First-principles data

With r²SCAN, we obtain for monoclinic Cu₅Ta₄O₁₂ (#12) a volume of 13.5 Å³/atom.

With GGA-PBEsol, we obtain for trigonal Hf₈Cd₂Al₂N₅ (#156) a volume of 15.0 Å³/atom.

Calculations on rhombohedral PdGe₂₃N₃₂ (#166) with r²SCANh yield a volume of 9.8 Å³/atom.

With r²SCAN, we obtain for Ti4Au4N3 (P-6m2) a volume of 13.1 Å³/atom.

Calculations on L21 Ru₂TiSi with r²SCAN yield a volume of 13.2 Å³/atom.

Calculations on monoclinic La₃InHf₅Se₃S₁₀ (#12) with r²SCAN yield a volume of 24.4 Å³/atom.

With r²SCAN, we obtain for hexagonal NbP (#194) a volume of 16.2 Å³/atom.

Calculations on hexagonal Pd₆In₂B (#186) with GGA-PBEsol yield a volume of 14.8 Å³/atom.

Calculations on hexagonal GaHf₃N₂ (#194) with r²SCAN yield a volume of 14.1 Å³/atom.

Calculations on tetragonal Na₂Zn₇Sn₂As₈ (#137) with r²SCAN+rVV10 yield a volume of 22.0 Å³/atom.

Measurements on CsNbO3 (P21/c) find a volume of 18.67 Å³/atom (diffraction). Calculations on tetragonal CsNbO₃ (#99) with r²SCAN+rVV10 yield a volume of 17.7 Å³/atom.

With r²SCAN+rVV10, we obtain for monoclinic AgCdInSe₃ (#8) a volume of 27.9 Å³/atom.

With r²SCAN, we obtain for cubic Sr₆SnO₈ (#225) a volume of 17.4 Å³/atom.

Calculations on Na2PtCuAl4Ge2 (I4/mmm) with r²SCAN yield a volume of 17.9 Å³/atom.

Measurements on Na2GeO3 (Cmc21) find a volume of 13.83 Å³/atom (diffraction). Calculations on orthorhombic Na₂GeO₃ (#36) with r²SCAN yield a volume of 13.7 Å³/atom.

With r²SCAN+U, we obtain for trigonal Rb₂Ba₂Mn₃TeO₁₂ (#164) a volume of 14.8 Å³/atom.

Calculations on hexagonal MgPtAu₃ScO₆ (#182) with r²SCAN yield a volume of 13.1 Å³/atom.

Calculations on hexagonal LaY₃Se₄ (#194) with r²SCAN+rVV10 yield a volume of 24.8 Å³/atom.

With r²SCAN, we obtain for trigonal Ba₂₁OSe₆S₈F₁₂ (#162) a volume of 28.4 Å³/atom.

With r²SCAN+rVV10, we obtain for ZrMo3Te6I2 (P63/mmc) a volume of 27.1 Å³/atom.

With HSE, we obtain for monoclinic Na₆Ta₄O₁₃ (#4) a volume of 12.0 Å³/atom.

With r²SCAN+rVV10, we obtain for hexagonal LiBC (#194) a volume of 7.5 Å³/atom.

With optB86b-vdW, we obtain for BiCuO2 (P21/m) a volume of 16.2 Å³/atom.

Calculations on monoclinic Zr₅CTe₃ (#12) with r²SCAN yield a volume of 22.8 Å³/atom.